Simulation summary

## Ti3VO8 (space group #12)
WC results
maximum site-projected spin moment: 0.816 μB

## Li6CuVF12 (space group R-3)
PBE+U results
maximum site-projected spin moment: 1.010 μB

## β-CrPO4, +3% (001) biaxial strain
PBE0 results
remark: not the ground state
maximum site-projected spin moment: 2.897 μB
measured: unstrained CrPO4 (Cmcm): ordered moment = 2.55 μB (for Cr, 5 K, powder neutron diffraction)

## V4Co2O9F3 (space group #5)
DFT-r2SCAN results
maximum site-projected spin moment: 2.620 μB

## MnBPO5 (space group #152)
DFT-r2SCAN results
maximum site-projected spin moment: 4.620 μB

## Cs2AgTiF6 (space group #225), cell parameters taken from Rb2AgTiF6
DFT-HSE06 results
maximum site-projected spin moment: 0.927 μB

## Na2CoGeO4 (space group #31), +2% (100) biaxial strain
PBE+U results
maximum site-projected spin moment: 2.674 μB
measured: unstrained Na2CoGeO4 (phase not stated): ordered moment = 3 μB (for Co, 1.2 K)

## CdFeBO4 (space group #62)
DFT-r2SCAN results
maximum site-projected spin moment: 4.100 μB

## Mn2Se3O8 (space group #15)
PBE+U results
maximum site-projected spin moment: 4.630 μB

## CuNi2O4 (space group #227)
RPBE results
maximum site-projected spin moment: 0.444 μB

## Li2CoO2F (space group #164)
DFT-r2SCAN results
maximum site-projected spin moment: 0.000 μB

## Cu2Sc3GaO8 (space group #166), +1.5% (11-20) biaxial strain
DFT-PBE results
maximum site-projected spin moment: 0.592 μB
E_strain: 3.086 meV atom⁻¹
mean in-plane normal stress in the tension-positive convention: 2.901 GPa

## Ba3CoO4F (space group I4/mcm)
PBE+U results
maximum site-projected spin moment: 2.940 μB

## KZnMnF6 (space group #74)
DFT-r2SCAN results
maximum site-projected spin moment: 3.730 μB

## Ag4Cr3CoO8 (space group #12)
DFT-r2SCAN results
maximum site-projected spin moment: 2.870 μB

## Gd2RuSn2 (space group #12)
PBE+U results
maximum site-projected spin moment: 7.000 μB